Simulation summary

1. ZrTiN2 (Pmmn): MACE-MPA-0 (machine-learned potential) E_f -1.7 eV/atom
2. InFe2Sb (P2_1, no. 4): GGA-PBEsol (remark: doubtful) E_f 0.2 eV/atom
3. Si6Ge3CSn2 (Cm): rev-vdW-DF2 E_f 0.3 eV/atom
4. Ba2PCl (R-3m): GGA-PBE (remark: doubtful: it includes the strain energy of another functional's geometry) E_f -1.7 eV/atom
5. VHfS4 (P2/m, no. 10), two-dimensional structure, 1 layer: PBE+D3(BJ) E_f -1.2 eV/atom
6. W4Te3SSe4 (Pm, no. 6): PET-OMAD-S (machine-learned potential) (remark: doubtful: it includes the strain energy of another functional's geometry) E_f -0.4 eV/atom
7. Tl3VS4 (I-43m): GGA-PBEsol E_f -0.6 eV/atom
8. Au3Pd (Fm-3m, no. 225): GGA-PBE E_f -0.1 eV/atom [experiment: Au3Pd (alloy, Fm-3m): formation enthalpy = -32 kJ/mol (298 K, direct reaction calorimetry)]
9. AuMg3 (P6_3/mmc, no. 194): PET-OMAD-S (machine-learned potential) E_f -0.4 eV/atom
10. SnGeSeTe (R3m, no. 160): SevenNet-l3i5 (machine-learned potential) E_f -0.3 eV/atom
11. AgCo3 (Pm-3m): GGA-PBE E_f 0.4 eV/atom
12. Sn2AuPt (P-3m1, no. 164): PET-OMAD-S (machine-learned potential) E_f -0.4 eV/atom
13. HgPbSe2 (R3m, no. 160): LDA E_f -0.2 eV/atom
14. CdZn3O4 (Pm): GGA-PBE (remark: doubtful: it includes the strain energy of another functional's geometry) E_f -1.3 eV/atom
15. CuY2NaS4 (Cmcm, no. 63): PET-OMAD-S (machine-learned potential) E_f -1.7 eV/atom
16. Mg2CaS3O12 (P6_3/m, no. 176): LDA (remark: doubtful: it includes the strain energy of another functional's geometry) E_f -2.4 eV/atom